We ran r2SCAN+rVV10 on the (221) surface plane of orthorhombic zinc(II) fluoride (Pbcn, no. 60) and found that its surface energy is 0.81 J/m^2.

We ran r2SCAN on LiAgSn2F10·2H2O (P1) and found that its volumetric mass density is 4.06 g/cm³, its signed distance to the hull of all other phases (positive above) is 17 meV atom⁻¹ and its atomization energy per atom is 3.85 eV atom⁻¹.

We ran r2SCAN on cubic CuIrHf2 (Fm-3m, no. 225) and found that its volumetric mass density is 14.84 g/cm³, its signed distance to the hull of all other phases (positive above) is 61 meV atom⁻¹, its atomization energy per atom is 6.54 eV atom⁻¹ and its electronic density of states at the Fermi level N(E_F) is 0.65 per eV per atom.

When orthorhombic copper metagermanate (Pnma, no. 62) is calculated with r2SCAN+U+rVV10, the volume per atom is 10.5 Å³ per atom. When CuGeO3 (Pmma) is measured, the volume is 11.95 Å³/atom (diffraction).

When monoclinic GeSiN2S (C2, no. 5) is calculated with r2SCAN+rVV10, the volumetric mass density is 3.67 g/cm³, the signed distance to the hull of all other phases (positive above) is 72 meV atom⁻¹ and the atomization energy per atom is 5.04 eV atom⁻¹.

When the (10-11) surface plane of hexagonal Co3Sc2Si (P6_3/mmc, no. 194) (without spin polarization) is calculated with PBEsol, the surface energy is 2.28 J/m^2.

We ran r2SCAN on hexagonal Mn9Nb6Zr2Si2 (P-6m2, no. 187) (without spin polarization) and found that its volume per atom is 14.1 Å³ per atom.

When triclinic ZnAgCoMoVSi (P-1, no. 2) is calculated with r2SCAN, the volumetric mass density is 8.38 g/cm³, the signed distance to the hull of all other phases (positive above) is 102 meV atom⁻¹, the atomization energy per atom is 4.23 eV atom⁻¹ and the electronic density of states at the Fermi level N(E_F) is 0.55 per eV per atom.

We ran HSE06 on rhombohedral Cs2Fe2HfO11P2 (R32, no. 155) and found that its volume per atom is 16.5 Å³ per atom.

We ran r2SCAN on monoclinic Li6O4 (C2/m, no. 12) and found that its heat of formation is -1.78 eV atom⁻¹.

When monoclinic Zr3ScN5 (C2/m, no. 12) (without spin polarization) is calculated with r2SCAN, the volumetric mass density is 5.94 g/cm³ and the atomization energy per atom is 6.87 eV atom⁻¹.

When CsFe3Mo2O11 (P321) (bands: r2scan, kelvin: 600) is calculated with r2SCAN+DMFT on the frontier bands at 600 K, the instantaneous on-site magnetic moment along a single axis from dynamical mean-field theory applied to the frontier bands is 4.93 μ_B.

We ran the learned potential PET-MAD, at its own relaxed structure and not DFT's on tetragonal Ru2MgSb (P4/mmm, no. 123) and found that its V_0 (MLIP-relaxed structure) is 15.44 Å³ per atom, its MLIP formation energy (MLIP-relaxed structures) is -0.109 eV atom⁻¹ and its MLIP energy above competing phases (MLIP-relaxed structures) is 157 meV atom⁻¹.

When tetragonal CuCsGeS4 (P4_2/mnm, no. 136) is calculated with HSE06, the theoretical electronic band gap is 1.87 eV.

We ran r2SCAN+U on the (100) surface plane of aeschynite-type WCrDyO6 and found that its surface energy is 1.38 J/m^2.

When trigonal GaScSb2 (P3m1, no. 156) is calculated with r2SCAN+rVV10, the volumetric mass density is 5.56 g/cm³, the signed distance to the hull of all other phases (positive above) is 23 meV atom⁻¹, the atomization energy per atom is 3.85 eV atom⁻¹ and the electronic density of states at the Fermi level N(E_F) is 0.11 per eV per atom.

We ran r2SCAN on Fe2Nb4O13 (C2/m) and found that its volume per atom is 13.2 Å³ per atom.

We ran r2SCAN+U+rVV10 on MnF3 (I41/a) and found that its bulk modulus is 48 GPa.

When orthorhombic TaSr2P2 (Pnma, no. 62) is calculated with r2SCAN, the theoretical electronic band gap is 0.00 eV.

We ran PBEsol on the (212) surface of NiPd2Cu (P4/mmm) and found that its E_vac − E_F is 4.96 eV.

We ran HSE06 on Ba3NF3 (P21/m) and found that its theoretical electronic band gap is 2.27 eV.

When tetragonal NiBaC (I4/mmm, no. 139) is calculated with r2SCAN, the volumetric mass density is 5.38 g/cm³, the signed distance to the hull of all other phases (positive above) is 343 meV atom⁻¹, the atomization energy per atom is 4.55 eV atom⁻¹ and the electronic density of states at the Fermi level N(E_F) is 0.52 per eV per atom.

We ran r2SCAN on trigonal Sn6Rh2Ge (P-3m1, no. 164) and found that its volume per atom is 24.5 Å³ per atom.

When the (100) surface plane of orthorhombic Li7SbTe2 (Imm2, no. 44) is calculated with r2SCAN, the surface energy is 0.47 J/m^2.